Calculated properties

1. RbGaTe2 (P63/mmc): PBEsol (remark: without LO-TO splitting) highest-frequency Γ mode without LO–TO splitting 180 cm^-1
2. Sc$_2$InN$_3$ (Immm), biaxially strained by -2.4% in the (001) plane: PBEsol (remark: without LO-TO splitting) highest-frequency Γ mode without LO–TO splitting 578 cm^-1
3. tetragonal NbRu: PBE (remark: without LO-TO splitting) highest-frequency Γ mode without LO–TO splitting 145 cm^-1
4. SrPbPI (Pmm2), in the unit cell of BaPbPI: PBE (remark: without LO-TO splitting) highest-frequency Γ mode without LO–TO splitting 245 cm^-1
5. CrNbC$_2$ (P$\bar{6}$m2): PET-OMat-S (machine-learned potential) (remark: without LO-TO splitting) highest-frequency Γ mode without LO–TO splitting 695 cm^-1
6. NaCl-type LuTe: PET-MAD-S 1.6 (machine-learned potential) (remark: without LO-TO splitting) highest-frequency Γ mode without LO–TO splitting 141 cm^-1
7. In$_2$S$_2$Se (P$\bar{3}$m1): PBE+D3(BJ) (remark: without LO-TO splitting) highest-frequency Γ mode without LO–TO splitting 291 cm^-1
8. ZrSn$_3$Te$_8$ (R$\bar{3}$m): PET-OMat-S (machine-learned potential) (remark: without LO-TO splitting) highest-frequency Γ mode without LO–TO splitting 175 cm^-1
9. Pb2HfTiO6 (P4/mmm): PBE (remark: without LO-TO splitting) highest-frequency Γ mode without LO–TO splitting 717 cm^-1
10. InGaN$_2$ (P3m1), biaxially strained by +1% in the (10$\bar{1}$0) plane: GFN1-xTB (tight binding) (remark: without LO-TO splitting) highest-frequency Γ mode without LO–TO splitting 455 cm^-1
11. TiN, in the unit cell of ZrN: r2SCAN (remark: without LO-TO splitting) highest-frequency Γ mode without LO–TO splitting 254 cm^-1
12. ZrSiC2 (P63mc): PBEsol (remark: without LO-TO splitting) highest-frequency Γ mode without LO–TO splitting 822 cm^-1
13. GaBNP (P3m1), external pressure of 15 GPa: PBEsol (remark: without LO-TO splitting) highest-frequency Γ mode without LO–TO splitting 980 cm^-1
14. trigonal Te, biaxially strained by -0.75% in the (0001) plane: PBE+D3(BJ) (remark: without LO-TO splitting) highest-frequency Γ mode without LO–TO splitting 127 cm^-1 [lab value: unstrained Te (P3221): highest zone-centre phonon 142 cm⁻¹ (Raman)]
15. TiInP$_2$ (P4/mmm): LDA (remark: without LO-TO splitting) highest-frequency Γ mode without LO–TO splitting 324 cm^-1
16. AgAlTe$_2$ (R$\bar{3}$m), in the unit cell of AuAlTe$_2$: PET-MAD-S 1.6 (machine-learned potential) (remark: without LO-TO splitting) highest-frequency Γ mode without LO–TO splitting 273 cm^-1